Calculations on K4In4As3P [P1] with HSE06 hybrid DFT yield a volume of 30.8 Å3/atom.
With r2SCAN meta-GGA, we obtain for SiCoGe [Pnma] (uniaxial [010] strain of +1%) a volume of 14.1 Å3/atom.
Calculations on YSeH [P-6m2] with HSE06 hybrid DFT yield a volume of 16.4 Å3/atom.
Calculations on cesium rubidium calcium hydride (CsRbCaH₄) [Cmcm] with DFT (PBEsol) yield a volume of 21.5 Å3/atom.
With vdW-DF2, we obtain for Pd3Sn4 [R-3m] a volume of 24.6 Å3/atom.
Calculations on CoFeAl [I4mm] with DFT (PBEsol) yield a volume of 11.4 Å3/atom.
With r2SCAN+D3(BJ), we obtain for OsHBr₂Cl₄ [C2/m] (-1% equibiaxial strain in (100)) a volume of 24.2 Å3/atom.
With r2SCAN+SOC, we obtain for HfPd₂In intermetallic [P4/mmm] (uniaxial [100] strain of -0.75%) a volume of 18.0 Å3/atom.
Calculations on Mg₂Zn₅Se₂Te₅ [R3m] with DFT (PBEsol) yield a volume of 27.6 Å3/atom.
With MS0, we obtain for AuPbBi intermetallic [P3m1] (+2% equibiaxial strain in (0001)) a volume of 28.7 Å3/atom.
When unstrained TiAu (Pm-3m) is measured, the volume is 17.23 Å³/atom (diffraction). With TM, we obtain for B11 TiAu [P4/nmm] (-3% equibiaxial strain in (110)) a volume of 15.9 Å3/atom.
With r2SCAN meta-GGA, we obtain for Pb₄Hg₂SeTe₅ [Cm] a volume of 38.1 Å3/atom.
With MACE-MPA-0 (machine-learned potential), we obtain for InAl₂ intermetallic [I4/mmm] a volume of 19.9 Å3/atom.
Calculations on C3Se8 [P-1] with r2SCAN+rVV10 yield a volume of 23.6 Å3/atom.
In the lab, unstrained MnCo2Si (Fm-3m) shows a volume of 11.09 Å³/atom (diffraction). With PET-OMat-S (machine-learned potential), we obtain for full-Heusler MnCo₂Si (-1% equibiaxial strain in (111)) a volume of 11.0 Å3/atom.
Calculations on SrCaAu₂Ga₂ intermetallic [P-3m1] with DFT (PBEsol) yield a volume of 22.4 Å3/atom.
Calculations on MoPt₃ intermetallic [R-3m] with HSE06 hybrid DFT yield a volume of 15.1 Å3/atom.
Calculations on Pb₇SSe₅Te [R3m] with PET-OMat-S (machine-learned potential) yield a volume of 30.3 Å3/atom.
Calculations on tin selenide (Sn₆Se₅) [C2/m] with DFT (PBEsol) yield a volume of 26.0 Å3/atom.
Calculations on barium calcium oxide (BaCa₅O₆) [C2/m] (-1.5% equibiaxial strain in (001)) with SevenNet-l3i5 (machine-learned potential) yield a volume of 15.2 Å3/atom.
With r2SCAN meta-GGA, we obtain for Ba₅Bi₂OTe [P4/mmm] a volume of 39.5 Å3/atom.
With rev-vdW-DF2, we obtain for molybdenum manganese iridium germanide (MoMnIrGe) [F-43m] (remark: doubtful) a volume of 14.0 Å3/atom.
Calculations on Sc₄ZrFe₅ intermetallic [P4/mmm] with DFT (PBEsol) yield a volume of 14.8 Å3/atom.
With DFT (PBEsol), we obtain for Ce₂NOCl [P3m1] a volume of 18.6 Å3/atom.
Calculations on LiLa₂AuO₂S₂ [P-4m2] with r2SCAN meta-GGA yield a volume of 18.0 Å3/atom.
With EAM (force field), we obtain for FePtPdNi intermetallic [Pmm2] a volume of 12.8 Å3/atom.
With r2SCAN meta-GGA, we obtain for silver gold aluminum oxide (AgAuAl₂O₄) [P-6m2] a volume of 11.1 Å3/atom.
Calculations on Ta₃FeNi intermetallic [Cmme] with EAM (force field) yield a volume of 15.0 Å3/atom.
Calculations on KLaHfTiO6 [F-43m] with r2SCAN+D3(BJ)-ATM yield a volume of 12.8 Å3/atom.
With DFT (PBEsol), we obtain for Ti₄FeRh intermetallic [P4/mmm] (uniaxial [110] strain of -1%) a volume of 14.3 Å3/atom.
Calculations on stannite Cu2ZnSiTe4 [I-42m] (+1.6% biaxial strain in the (001) plane) with optB88-vdW yield a volume of 28.5 Å3/atom.
With HSE06 hybrid DFT, we obtain for barium strontium zirconium sulfide (BaSrZrS₄) [I4mm] a volume of 26.9 Å3/atom.